Crystal & Space group & Case & experiment & Method & Remark & Theoretical band gap [eV] \\
\hline
Mg3SbAs & P2/m & 1 + 1 superlattice & - & PBE & - & 0.39 \\
rhombohedral AlGaPAs & R3m, #160 & superlattice period 1 + 1 & - & r²SCAN & - & 1.69 \\
hexagonal Gd2O3 & P-3m1 & - & Gd2O3 (cubic, Ia-3): band gap = 5.4 eV & B3LYP+D3(BJ)-ATM & doubtful: the k-points may have missed a band edge, or a crossing of bands & 5.91 \\
Ni2GeSi & Pmc21 & - & - & LDA & - & 0.00 \\
monoclinic ordered KBr0.5I0.5 & C2/m, #12 & - & - & HSE06 & - & 5.19 \\
orthorhombic InGaAsP & Pmm2, #25 & superlattice period 1 + 1 & - & HSE03 & doubtful: differences from other cells or methods may come from unequal k-meshes, smearings or other settings & 1.09 \\
Bi2S3 & - & sheet, two layers, parallel, S over Bi & - & HSE06@PBE & - & 1.48 \\
InAlNSb & P3m1 & - & - & LDA & - & 0.00 \\
tetragonal Re6GaIr & P4/mmm, #123 & superlattice period 1 + 1 & - & LDA & - & 0.00 \\
rhombohedral Nb4CNO2 & R-3m, #166 & superlattice period 2 + 2 & - & PBEsol & - & 0.00 \\
orthorhombic Fe2CoPt3Rh2 & Pmm2, #25 & - & - & rSCAN & - & 0.00 \\
WSeTe & - & sheet, two layers, parallel, Te over Se & - & HSE06@PBE & - & 1.34 \\
Ag2Se & Fm-3m & - & Ag2Se (P212121): band gap = 0.2 eV (polycrystal) & HSE06 & - & 0.00 \\
trigonal ordered In0.5Ga0.5Sb & P3m1, #156 & superlattice period 1 + 1 & In0.5Ga0.5Sb (alloy, F-43m): band gap = 0.34 eV & HSE06 & - & 0.00 \\
monoclinic ordered KCl0.5I0.5 & C2/m, #12 & - & - & PBEsol & - & 4.03 \\
monoclinic ordered GaSb0.75As0.25 & Cm, #8 & - & GaSb0.75As0.25 (alloy, F-43m): band gap = 0.68 eV (polycrystal, 300 K, optical) & LDA & - & 0.00 \\
monoclinic SrPbBiTaO6 & Cm, #8 & superlattice period 1 + 1 & - & PBEsol & - & 1.94 \\
CuAu-I-type GaSb0.5As0.5 & - & superlattice period 1 + 1 & GaSb0.5As0.5 (alloy, F-43m): band gap = 0.81 eV & B3PW91 & - & 0.90 \\
BP (boron phosphide) & - & sheet, bilayer, parallel stacking, B above a hollow site & - & r²SCAN+rVV10 & - & 0.97 \\
trigonal Sn2SiGeC4 & P3m1, #156 & superlattice period 1 + 1 & - & GW (G0W0@PBE) & - & 1.77 \\
hexagonal LaYCl6 & P-6, #174 & - & - & PBE & - & 4.05 \\
InScGaAlO6 & R3 & 1 + 1 superlattice & - & r²SCAN & - & 4.15 \\
tetragonal Fe2Ni2Co & P4/n, #85 & superlattice period 2 + 2 & - & PBEsol & - & 0.00 \\
trigonal HfZrVN3 & P3m1, #156 & - & - & HSE06 & doubtful & 0.00 \\
trigonal WMoSe2S2 & P3m1, #156 & superlattice period 4 + 4 & WMoSe2S2 (alloy, P63/mmc): optical gap = 1.74 eV (nanostructure, UV-Vis absorbance) & PBE+D3(BJ) & - & 0.60 \\
inverse perovskite Ti3InC & - & - & - & LDA & - & 0.00 \\
orthorhombic Cd4SSe2Te & Pmmm, #47 & - & - & HSEsol & - & 0.00 \\
AgCu2In & P4/mmm & - & - & r²SCAN & - & 0.00 \\
orthorhombic HfTiSi2O8 & Cmmm, #65 & superlattice period 2 + 2 & - & PBEsol & - & 1.24 \\
orthorhombic YAlGe & Cmcm, #63 & - & - & PBE & - & 0.00 \\
PbBr2 (lead bromide) & - & sheet, parallel bilayer, Br-on-Pb stacking & - & HSE06@PBE & - & 3.50 \\
orthorhombic BaCaZrNbO6 & Amm2, #38 & superlattice period 2 + 2 & - & LDA & - & 0.00 \\